Simulation summary

delafossite CuAlO₂ (R3̄m, #166)
functional: DFT (LDA)
calculated band-gap energy: 2.14 eV

galena (PbS) (Fm-3m)
functional: GW (G₀W₀@PBE)
calculated band-gap energy: 0.62 eV
lab value: band gap = 0.41 eV (direct)

AgAl (P63/mmc)
functional: DFT-PBE
calculated band-gap energy: 0.00 eV

cubic BAs (F4̄3m, #216), biaxially strained by +2.25% in the (001) plane, cell otherwise fixed
functional: GW (G₀W₀@PBEsol)
calculated band-gap energy: 1.47 eV
lab value: unstrained BAs (cubic (zinc blende), F-43m): band gap = 1.82 eV (single crystal, 300 K, UV-visible absorption)

RbO₂ (I4/mmm, #139), lattice fixed to that of BaO₂
functional: DFT (r2SCAN)
calculated band-gap energy: 0.00 eV

In₄P₃As (P4̄3m, #215), lattice fixed to that of In₄P₃Sb
functional: MS2
calculated band-gap energy: 0.45 eV

white tin (Sn), biaxial ε∥ = -2.4%, (001) plane
functional: DFT-PBEsol
calculated band-gap energy: 0.00 eV
lab value: unstrained Sn (I41/amd): band gap = 0 eV (a metal, no gap)

Zr2Fe (I4/mcm)
functional: DFT (LDA)
calculated band-gap energy: 0.00 eV
lab value: band gap = 0 eV (a metal, no gap)